r2SCAN run on NaGe2N3 [Cc] finished: net moment = 0.00 μB/atom
r2SCAN+rVV10 run on NaNi2AlO6 [P-31m] finished: density = 3.86 g/cm³, energy above competing phases = 32 meV/atom, cohesive energy = 4.91 eV/atom
HSE06 run on AgLaSe₂ [P2₁/c] finished: calculated least direct gap = 1.81 eV
r2SCAN+rVV10 run on ZnIn₂S₄ (ZIS) [P2₁] finished: calculated band gap = 1.71 eV; vs expt.: ZnIn2S4 (phase not stated): band gap 2.4 eV
r2SCAN, for the best-conducting or the mean polarisation run on ZrNiP [P63/mmc], wavelength: 633, thickness: 10 finished: energy of the lowest plasmon for the best-conducting or the mean polarisation = 17.67 eV
r2SCANh run on BiInO₃ (bismuth indate) [R3c] finished: volume = 14.4 Å³/atom; vs expt.: BiInO3 (Pna21): volume 13.99 Å³/atom (diffraction)
r2SCAN run on Fe₂MnN₃ [I-4m2] finished: density = 5.32 g/cm³, energy above competing phases = 37 meV/atom, cohesive energy = 4.75 eV/atom, states at Fermi level = 0.22 per eV per atom
PBE run on Cr5RuB4 [P4/m] finished: density = 7.28 g/cm³, energy above competing phases = 57 meV/atom, cohesive energy = 5.62 eV/atom, states at Fermi level = 0.76 per eV per atom
r2SCAN run on CdMn₂O₄ (cadmium manganite) [I4₁/amd] finished: largest atomic moment = 3.25 μB, magnetisation = 0.00 T, lead of parallel spins over the best other order = -61 meV per magnetic atom
DD-r2SCANH with spin-orbit coupling run on Ba₂Hf₃O₈ [Cmmm] finished: excess of the least direct gap over the band gap by DD-r2SCANH = 0.20 eV
r2SCAN+U run on CoO₅SiSr [P-1] finished: density = 4.61 g/cm³, energy above competing phases = 118 meV/atom
r2SCAN run on Rb2Mn3Se4 [Ibam] finished: spin polarisation of a current along its best direction = 0.0 %, largest altermagnetic splitting = 0.00 eV, mean altermagnetic splitting = 0.000 eV, lead of the best altermagnetic order over the best other = -123.2 meV per magnetic atom
r2SCANh run on Cs₂F₅GeI [P-6] finished: net moment = 0.00 μB/atom
r2SCAN+rVV10 run on O₂PoSb₂ [C2/m] finished: energy of formation = -0.77 eV/atom
PBEsol+DMFT at 600 K, paramagnetic run on Br₆LiMnRu [R3] finished: paramagnet's largest lasting local moment along one axis by DMFT = 4.8 μB, gap of the paramagnet by DMFT = 0.5 eV
r2SCAN+rVV10 run on KBiFe2O5 [Pbcn] finished: largest atomic moment = 3.49 μB, magnetisation = 0.00 T, lead of parallel spins over the best other order = -399 meV per magnetic atom
PBE run on FeIr₅Mn₃Sc [I4₁md] finished: energy of formation = -0.33 eV/atom
r2SCAN+rVV10 run on Heusler GeMnNi₂ finished: net moment = 1.08 μB/atom
r2SCAN+U run on CsF₆FeMn [Imma] finished: volume = 16.6 Å³/atom
PBE run on B₂Ir₇La₃ [R-3m] finished: net moment = 0.00 μB/atom
r2SCAN run on Al₂Ba₃La₂O₁₀ [I4/mmm] finished: energy of formation = -3.12 eV/atom
r2SCAN run on As₂OZr₆ [C2/m] finished: net moment = 0.00 μB/atom
PBEsol run on Fe₃SbTeTi₂ [Fd-3m] finished: energy of formation = -0.23 eV/atom
PBE run on Mn3FeB4 [Imm2] finished: net moment = 0.85 μB/atom
r2SCAN run on CdSnTe₄Tl₂ [I-42m] finished: energy of formation = -0.40 eV/atom
r2SCAN run on KPt3O6 [Cmmm] (remark: the magnetic order is undecided) finished: largest atomic moment = 0.20 μB, magnetisation = 0.06 T, size of the spin polarisation at Fermi level = 44 %, lead of parallel spins over the best other order = 2.4 meV per magnetic atom
PBE run on IrPtBe2 [Fm-3m] finished: net moment = 0.00 μB/atom
the learned potential PET-MAD, at its own relaxed structure and not DFT's run on B₆Bi [P-3m1] finished: volume in a learned potential, at its own relaxed structure = 12.51 Å³ per atom, formation energy in a learned potential, at its own relaxed structures = 0.172 eV per atom, energy above rivals in a learned potential, at its own relaxed structures = 172 meV per atom
PBE run on LaNiC₂ (lanthanum nickel carbide) [Amm2] finished: net moment = 0.00 μB/atom
r2SCAN run on FOSn₂Sr₆ [Fm-3m] finished: net moment = 0.00 μB/atom
PBE run on HgMnO3 [R-3c] finished: shear modulus = 79 GPa, Young's modulus = 207 GPa
r2SCAN run on B₂MnSm [Pnma], NSP calculation finished: volume = 12.0 Å³/atom